Calculated properties

Sn4S5Se3 (P1), Sb substituting for Se (site 1 of 3), 1 in 6
functional: PBE+D3(BJ)
remark: doubtful
net spin moment of the cell: 0.222 μB
largest spin moment on one atom: 0.043 μB

NbMo, (100) film, about 8 Å thick, with Re for the outermost Mo
functional: RPBE
remark: doubtful
density of states within about 0.2 eV of the Fermi level: 0.964 states/eV per atom

In₂Ga₂AlSb₅ (No. 20)
functional: DFT (r2SCAN)
lattice constant a: 6.308 Å
lattice constant b: 31.61 Å
lattice constant c: 6.311 Å
density: 5.305 g/cm³
mean distance to the nearest neighbour: 2.707 Å
mean distance from Ga to its 4 nearest neighbours: 2.681 Å

In₃Ga₂AlP₆ (No. 156)
functional: PET-MAD-S 1.6 (machine-learned potential)
bulk modulus: 71 GPa

ZrTiN2 (R-3m)
functional: DFT (PBEsol)
density of states within about 0.4 eV of the Fermi level: 0.367 states/eV per atom

YLaSiGeO₇ (No. 1)
functional: DFT (PBEsol)
bulk modulus: 117 GPa

ordered In₀.₈Ga₀.₂Te (No. 166)
functional: DFT (PBE)
energy of formation: -0.28 eV/atom

B1 tantalum carbide
functional: DFT (r2SCAN)
lattice constant a: 4.462 Å
density: 14.43 g/cm³
mean distance to the nearest neighbour: 2.231 Å
mean distance from Ta to its 6 nearest neighbours: 2.231 Å
measured: a = 4.451 Å (B1), density 14.5 g/cm³ (fcc)

CoIr (P4/nmm)
functional: SevenNet-l3i5 (machine-learned potential)
shear modulus (Hill average): 106.9 GPa
Young's modulus (Hill average): 274.6 GPa
elastic constant C11: 357.8 GPa
elastic constant C12: 106.9 GPa
elastic constant C13: 185.2 GPa
elastic constant C33: 246.2 GPa

MnP-type palladium monosilicide (No. 62), (010) facet, slab thickness = 5.2 Å
functional: DFT (PBEsol)
density of states within about 0.2 eV of the Fermi level: 0.379 states/eV per atom

NaSnP (No. 186), (112̄0) facet, slab thickness = 3.9 Å
functional: DFT (r2SCAN)
calculated band gap: 0.97 eV
measured: bulk NaSnP (P63mc): band gap 0.95 eV (powder, diffuse reflectance)

In₂GaAl₂Sb₅ (No. 8)
functional: DFT (LDA)
bulk modulus: 52 GPa

yttrium niobate (No. 13), neutral Y-site vacancy, 24-atom cell, chemical potentials of the pure elements
functional: DFT (PBEsol)
defect formation energy: 14.77 eV

ordered Na₀.₅Li₀.₅Cl (No. 123)
functional: DFT (PBEsol)
shear modulus (Hill average): 18.73 GPa
Young's modulus (Hill average): 46.80 GPa
elastic constant C11: 54.85 GPa
elastic constant C12: 23.27 GPa
elastic constant C13: 14.97 GPa

BiSb₃Se₆ (No. 8), 2D form, thickness 1 layer
functional: HSE06@PBE
ionization energy: 5.78 eV

RuIr (No. 123), neutral H interstitial, 32-atom simulation cell, Ir-rich chemical potentials
functional: MACE-MPA-0 (machine-learned potential)
defect formation energy: 0.33 eV

2H-tungsten disulfide (No. 194)
functional: rev-vdW-DF2
calculated smallest direct gap: 1.803 eV
measured: smallest direct gap 1.97 eV (roughly, as the A exciton's energy, at an unstated temperature, by spectroscopic ellipsometry, on exfoliated multilayer flakes)

ordered ZrSi₀.₅Ge₁.₅ (No. 8)
functional: DFT (PBE)
remark: doubtful: it includes the strain energy of another functional's geometry
energy of formation: -0.61 eV/atom

OsSbS (No. 14), (001) facet, slab thickness = 8.7 Å
functional: DFT (PBEsol)
work function: 4.62 eV

InCu3O2 (R-3m), (0001) surface, 6.5 Å film
functional: DFT (PBEsol)
calculated band gap: 0.89 eV

VNiF (R3m), (11-20) surface, 6.6 Å film
functional: revPBE
density of states within about 0.2 eV of the Fermi level: 0.951 states/eV per atom

RuCuAl₄ (No. 123), substitutional Zn impurity at the Al site, 3.12% Zn substitution
functional: DFT (PBEsol)
density of states within about 0.4 eV of the Fermi level: 0.366 states/eV per atom

BaReO3 (Pm-3m)
functional: DFT (r2SCAN)
lattice constant a: 4.032 Å

MoS2, Sb substituting for S in a sheet, 7.14% Sb
functional: DFT (LDA)
net spin moment of the cell: 1 μB
largest spin moment on one atom: 0.111 μB

PbSnBr4 (C2/m)
functional: HSE06@PBE
calculated smallest direct gap: 2.938 eV

ordered Zr₀.₂₅Ti₀.₇₅O₂ (No. 65)
functional: DFT (r2SCAN)
lattice constant a: 6.561 Å
lattice constant b: 6.623 Å
lattice constant c: 6.075 Å

fluorite CdF2 (Fm-3m), (111) surface, 9.5 Å film
functional: DFT (r2SCAN)
ionization energy: 8.61 eV
measured: CdF2 (Fm-3m): ionisation energy 11.7 eV (photoemission threshold, Ar-sputtered and annealed surface, UPS)

Hf₃SSe₅ (No. 156), neutral Se-site vacancy (site 3 of 5), periodic cell with 63 atoms
functional: r2SCAN+rVV10
remark: doubtful: the moment doesn't fit the electron count, so bands are partly filled on this k-mesh
net spin moment of the cell: 1.724 μB
largest spin moment on one atom: 0.148 μB

KCaCO3F (P-6m2)
functional: r2SCAN+rVV10
calculated widest gap near the Fermi level: 4.745 eV
calculated gap between filled and empty levels: 4.745 eV

Al2In3GaSe6, sheet
functional: PBE+D3(BJ)
remark: doubtful
electron affinity: 3.81 eV

In₃GaSe₂S₂ (No. 156), substitutional Pb impurity at the In site (site 1 of 3), 8.33% Pb substitution
functional: PBE+D3(BJ)
remark: doubtful: the moment doesn't fit the electron count, so bands are partly filled on this k-mesh
calculated gap between filled and empty levels: 0.000 eV

Ge₂BiSbSe₅ (No. 8)
functional: DFT (PBEsol)
calculated band gap: 0.22 eV